| formula | symmetry | case | expt. | method | result |
|---|---|---|---|---|---|
| copper arsenide (Cu2As) | Immm, orthorhombic | - | - | DFT (PBEsol) | density of states within about 0.2 eV of the Fermi level 0.282 states/eV per atom; mean Fermi velocity 7.996 10⁵ m/s; Drude plasma energy (mean over directions) 6.138 eV; resistivity times mean free path, ρλ (mean over directions) 11.27 10⁻¹⁶ Ω m² |
| trigonal BaSi2 | P-3m1, trigonal | - | - | PBEsol+D3 | density of states within about 0.2 eV of the Fermi level 0.363 states/eV per atom; mean Fermi velocity 6.021 10⁵ m/s |
| intermetallic NbVAu2 | P4/mmm, tetragonal | (110) biaxial strain, ε = +0.75% | - | rSCAN | density of states within about 0.2 eV of the Fermi level 1.077 states/eV per atom; mean Fermi velocity 3.492 10⁵ m/s |
| intermetallic Ru2Ni | I4/mmm, tetragonal | at the lattice parameters of Ru2Pt | - | r2SCAN+rVV10 | density of states within about 0.2 eV of the Fermi level 1.245 states/eV per atom; mean Fermi velocity 3.767 10⁵ m/s; Drude plasma energy (mean over directions) 6.602 eV; Drude plasma energy (in the basal plane) 7.131 eV; Drude plasma energy (along c) 5.391 eV; resistivity times mean free path, ρλ (mean over directions) 5.507 10⁻¹⁶ Ω m² |
| tungsten telluride (WTe2) | C2/m, monoclinic | - | - | DFT-LDA | density of states within about 0.2 eV of the Fermi level 0.228 states/eV per atom |
| intermetallic SrAg2Au | R3m, rhombohedral | - | - | DFT-LDA | density of states within about 0.2 eV of the Fermi level 0.333 states/eV per atom; mean Fermi velocity 7.793 10⁵ m/s |
| HfSeTe | P3m1, trigonal | +3.6% strain along the [11-20] axis, no transverse cell relaxation | - | r2SCAN+D3(BJ) | density of states within about 0.2 eV of the Fermi level 0.153 states/eV per atom; energy relative to the unstrained cell 10.49 meV/atom; uniaxial stress, positive in tension 3.344 GPa |
| strontium silver lithium germanide (SrAgLiGe2) | I-4m2, tetragonal | - | - | HSE06 hybrid DFT | density of states within about 0.2 eV of the Fermi level 0.290 states/eV per atom |
| hcp Rh | - | at 8 GPa | Rh (Fm-3m): product of resistivity and mean free path 4.5 10⁻¹⁶ Ω m² (film, by Fuchs' model, Fuchs-Sondheimer fit of resistivity against thickness); Rh (Fm-3m) at ambient pressure: plasma energy 5.19 eV (from infrared Drude fit, optical), plasma energy 4.16 eV (from infrared Drude fit, optical) | r2SCAN meta-GGA | density of states within about 0.2 eV of the Fermi level 1.562 states/eV per atom; Drude plasma energy (mean over directions) 8.685 eV; Drude plasma energy (in the basal plane) 8.144 eV; Drude plasma energy (along c) 9.678 eV; resistivity times mean free path, ρλ (mean over directions) 3.626 10⁻¹⁶ Ω m²; resistivity times mean free path, ρλ (in the basal plane) 4.453 10⁻¹⁶ Ω m² |
| Ti3Ta3Si4 | Amm2 | - | - | r2SCAN meta-GGA | density of states within about 0.2 eV of the Fermi level 0.307 states/eV per atom |
| lanthanum lutetium sulfide (LaLuS2) | R3m, rhombohedral | - | - | HSE06 hybrid DFT | density of states within about 0.2 eV of the Fermi level 0.190 states/eV per atom |
| intermetallic HfTiCo2W2 | Imm2, orthorhombic | - | - | r2SCAN meta-GGA | density of states within about 0.2 eV of the Fermi level 1.128 states/eV per atom |